Computed values

DFT (PBEsol) predicts that Ta2AgLiO6 (No. 148) (2/2 superlattice) has a heat of formation of -2.38 eV per atom.

PBE+D3(BJ) predicts that a 2D form of Ga2SeS (double layer, 180° relative rotation, S facing a hollow of the other layer) has a cell parameter a of 3.681 Å, a nearest-neighbor distance averaged over all atoms of 2.410 Å, a thickness excluding van der Waals radii of 12.51 Å and a centre-to-centre interlayer spacing of 7.792 Å.

DFT (PBEsol) gives InMnNi2 (No. 225) a cell parameter a of 5.959 Å, a density of 9.013 g/cc, a nearest-neighbor distance averaged over all atoms of 2.580 Å and a mean interatomic distance between nickel and its 8 nearest neighbouring atoms of 2.580 Å. As measured, it has a = 6.071 Å (L2_1, X-ray diffraction).

rVV10 gives Ge4S2TeSe (No. 6) (1/1 superlattice) a conduction-band effective mass of 0.29 mₑ.

PBE+D3(BJ) gives a 2D form of SnSiCS (two monolayers in the same orientation, tin above sulfur) (remark: doubtful: the gap is so narrow that the bands may be crossed or inverted) a calculated minimum vertical band gap of 0.360 eV.

DFT (PBE) predicts that Au4Na2KCs (No. 47) (3/3 superlattice) has a mean interatomic distance between potassium and its 14 nearest neighbouring atoms of 3.669 Å.

DFT-LDA gives Ni2Pt2Fe3Mn (No. 38) (remark: doubtful: it includes the strain energy of another functional's geometry) a heat of formation of -0.02 eV per atom.

MACE-MPA-0 (machine-learned potential) predicts that NiFe2B3 (No. 63) has a V/N of 7.8 Å^3/atom.

PET-OMAD-S (machine-learned potential) predicts that SnBiPd2 (No. 187) has a heat of formation of -0.42 eV per atom.

DFT (PBE) predicts that HfCeO4 (No. 123) (1/1 superlattice) (remark: doubtful) has a directional harmonic mean hole mass ⟨1/mh*⟩⁻¹ of 1.361 mₑ.

PBE+D3 predicts that a 2D form of GaInSe2 (bilayer, 180° twist, Se on top of Se) (remark: doubtful) has an IP of 5.80 eV.

PBE+D3(BJ) gives WSeS (tungsten sulfide selenide) (No. 160) (2/2 superlattice) a V/N of 18.6 Å^3/atom.

DFT (PBEsol) gives Cd2ZnS3 (P3m1) a heat of formation of -0.67 eV per atom.

DFT (PBEsol) predicts that AgNaO (No. 47) (1/1 superlattice) has a V/N of 15.4 Å^3/atom. When AgNaO (I-4m2) is measured, the volume is 17.37 Å³/atom (diffraction).

PW91 predicts that HgCdS2 (No. 31) has a directional harmonic mean hole mass ⟨1/mh*⟩⁻¹ of 0.153 mₑ.

Stillinger-Weber (force field) gives Cd4S2TeSe (P-4m2) (1 + 1 superlattice) a bulk modulus K of 53 GPa.

PET-OMat-S (machine-learned potential) predicts that NbTaC2 (No. 51) has a heat of formation of -0.49 eV per atom.

MACE-MPA-0 (machine-learned potential) predicts that Ga2NP (No. 160) has a heat of formation of -0.22 eV per atom.

DFT (PBE) gives ZnMgO2 (No. 156) (3/3 superlattice) a directional harmonic mean hole mass ⟨1/mh*⟩⁻¹ of 0.887 mₑ.

HSE06 hybrid DFT gives a 2D form of MoSeTe (bilayer, parallel stacking, Se above a hollow site) a calculated minimum vertical band gap of 1.194 eV.

DFT-LDA predicts that MoO3 (molybdic oxide) (No. 129) (remark: doubtful: it includes the strain energy of another functional's geometry) has a heat of formation of -2.21 eV per atom. Experiment gives MoO3 (orthorhombic, Pnma) a formation enthalpy of -745 kJ/mol (298 K).

MACE-MPA-0 (machine-learned potential) gives HfZrSnSiO8 (Pmm2) (2 + 2 superlattice) a heat of formation of -2.86 eV per atom.

PET-OMAD-S+D3(BJ) (machine-learned potential) gives a 2D form of GaInTe2 (2L, θ = 180°, Te atop In) an interlayer binding energy of the bilayer of 0.497 J/m2.

HSE06 hybrid DFT gives a 2D form of PtSSe (two monolayers in the same orientation, selenium above sulfur) (remark: doubtful) an E_vac − E_CBM of 5.26 eV.